Calculated properties

| crystal | symmetry | case | functional | result | experiment |
|---|---|---|---|---|---|
| YRbS₂ | R-3m, no. 166 | +1.6% biaxial strain parallel to (0001) | DFT-PBEsol | cell length a 4.083 Å; c-axis lattice parameter 22.43 Å; density 3.669 g/cc; average nearest-neighbour interatomic distance 2.894 Å; shortest S–neighbor distance in the first coordination shell 2.761 Å; largest S–ligand distance in the first coordination shell 2.761 Å | unstrained YRbS2 (R-3m): a = 4.044 Å (X-ray diffraction) |
| O1-lithium titanium disulfide | - | +0.8% biaxial strain parallel to (11-20) | DFT-PBEsol | cell length a 3.400 Å; c-axis lattice parameter 6.205 Å; density 3.196 g/cc; average nearest-neighbour interatomic distance 2.470 Å; shortest Li–neighbor distance in the first coordination shell 2.548 Å; largest Li–ligand distance in the first coordination shell 2.555 Å | unstrained LiTiS2 (P-3m1): a = 3.455, c = 6.195 Å |
| ordered Mg₀.₅Cd₀.₅S | P3m1, no. 156 | under uniaxial strain of +3% in the [0001] direction | DFT-PBEsol | cell length a 4.038 Å; c-axis lattice parameter 6.775 Å; density 3.486 g/cc; average nearest-neighbour interatomic distance 2.481 Å; shortest Mg–neighbor distance in the first coordination shell 2.464 Å; largest Mg–ligand distance in the first coordination shell 2.474 Å | - |
| fcc titanium | - | at 8 gigapascals | DFT-PBEsol | cell length a 3.972 Å; density 5.072 g/cc; average nearest-neighbour interatomic distance 2.809 Å; shortest Ti–neighbor distance in the first coordination shell 2.809 Å; largest Ti–ligand distance in the first coordination shell 2.809 Å; dilatation ΔV/V -6.086 % | Ti (fcc, Fm-3m): a = 4.02 Å (film, nanostructure, nanocrystalline, initial growth stage, ion-beam sputtered); Ti (α (hcp), P63/mmc) at ambient pressure: density = 4.54 g/cm³ (293 K) |